formula, symmetry, system, functional, remark, result, experimental value
brownmillerite Ba2In2O5, -, "Ge_In (6-fold site), 1 of 8 replaced", HSE06, -, calculated maximum gap around the Fermi energy 1.994 eV; calculated highest occupied to lowest unoccupied eigenvalue gap 0.000 eV, "Ba2In2O5 (Ima2): optical gap 2.94 eV (at an unstated temperature, by diffuse reflectance spectroscopy, on a polycrystal)"
WMoS3Se, Pm, "sheet, 2 layers", PBE0@PBE, doubtful, electron affinity 3.77 eV, -
Zr5CoPb3, P63/mcm, "Au substituting for Co, 1 in 4", PBEsol, -, cell length a 8.703 Å; lattice parameter c 5.862 Å; average distance from the impurity site to the 6 nearest atoms 2.779 Å; per-atom volume change ΔV/V_0 1.070 %, -
monoclinic C4HfMoTa2, C2/m, -, HSE06, -, D(E) averaged from about 0.2 eV below to about 0.2 eV above E_F 0.295 states/eV per atom, -
monoclinic Ag4In2Zn, C2/m, "(100) surface plane, 17.4 Å thick film", r2SCAN, doubtful, work function Φ 3.99 eV, -
RhCo4, R-3m, -, PET-OMat-S (machine-learned potential), without LO-TO splitting, highest-frequency Γ mode without LO–TO splitting 260 cm-1, -
trigonal Pt2S3Se3Zr, P3m1, "Cl_Se (site 2 of 3), 1 of 12 replaced", optB88-vdW, doubtful: it includes the strain energy of another functional's geometry, energy of substitution 0.33 eV, -
CaIr2RhAl4, R-3m, "Ru substituting for Ir, 25% Ru", vdW-DF, -, D(E) averaged from about 0.4 eV below to about 0.4 eV above E_F 0.280 states/eV per atom, -
Ta2W2S7Te, P1, "neutral S vacancy (site 2 of 7), 24-atom cell, from the pure elements", HSE06+D3(BJ), doubtful: it includes the strain energy of another functional's geometry, formation energy 4.16 eV, -
hexagonal ScTi2Zn6, P6/mmm, -, r2SCAN, -, D(E) averaged from about 0.2 eV below to about 0.2 eV above E_F 0.744 states/eV per atom, -
hexagonal C2Cr4PZn, P-6m2, "In_Zn, 1 of 4 replaced", vdW-DF-cx, doubtful, D(E) averaged from about 0.4 eV below to about 0.4 eV above E_F 0.977 states/eV per atom; spin polarization P close to the Fermi level 4.05 %; total spin moment per cell 1.088 μB; maximum site-projected spin moment 0.806 μB, -
orthorhombic OZr2, Pnnm, "(110) surface plane, 11.4 Å thick film", PBEsol, -, surface energy σ 2.12 J/m², -
hexagonal Co5Cu2Ru, P-6m2, "Mn_Co (site 2 of 3), with 20% manganese", PBEsol, doubtful, cell length a 2.506 Å; lattice parameter c 16.27 Å; average distance from the impurity site to the 12 nearest atoms 2.459 Å; per-atom volume change ΔV/V_0 -0.671 %, -
tetragonal Au2IrMg3, P4/mmm, -, HSE06, doubtful: it includes the strain energy of another functional's geometry, ΔE_f -0.53 eV atom⁻¹, -
MnCr2WO8, Cmmm, "neutral O vacancy (next to 1 Cr, 1 Mn and 1 W), 24-atom cell, from the pure elements", r2SCAN, not the ground state, formation energy 3.70 eV, -
tetragonal MgNiP, P4/nmm, "Al_Mg, 1 of 16 replaced", SG4, -, D(E) averaged from about 0.4 eV below to about 0.4 eV above E_F 0.507 states/eV per atom, -
tetragonal CeMgSn2, I-42m, -, MACE-MPA-0 (machine-learned potential), -, ΔE_f -0.44 eV atom⁻¹, -
trigonal Bi4Sb2SeTe8, P3m1, "Sb_i (q = 0), 45-atom cell, μ_i = μ_i(pure element)", LDA, doubtful: it includes the strain energy of another functional's geometry, formation energy 1.31 eV, -
orthorhombic Hg3SeTe4Zn2, Imm2, "Vac_Hg (q = 0) (site 3 of 3), 30-atom cell, μ_i = μ_i(pure element)", PBEsol, -, formation energy 1.52 eV, -
Sr5LuO12, Cm, close pair, r2SCAN, doubtful: it includes the strain energy of another functional's geometry, E(pair) − E(isolated defects) -0.171 eV, -
hexagonal AsIrZr, P-62m, "(10-10) surface plane, 22.7 Å thick film", PBEsol, -, surface energy σ 1.98 J/m², -
beta-O7Si2Y2, C2/m, "Ba_Y, 1 of 6 replaced", PET-OMat-S (machine-learned potential), -, energy of substitution 3.87 eV, -
cubic Fe3LiO12Sr4, Im-3m, "Vac_Fe (q = 0), 40-site supercell", OFR2, -, D(E) averaged from about 0.4 eV below to about 0.4 eV above E_F 0.437 states/eV per atom; spin polarization P close to the Fermi level -28.67 %; total spin moment per cell 17.26 μB; maximum site-projected spin moment 2.417 μB, -
orthorhombic Ba3OSi, Imma, "As_Si, 1 of 6 replaced", HSE06, -, calculated maximum gap around the Fermi energy 0.395 eV; calculated highest occupied to lowest unoccupied eigenvalue gap 0.000 eV, "undoped Ba3OSi (orthorhombic inverse perovskite, Pnma): band gap 0.62 eV (ceramic, 300 K, diffuse reflectance)"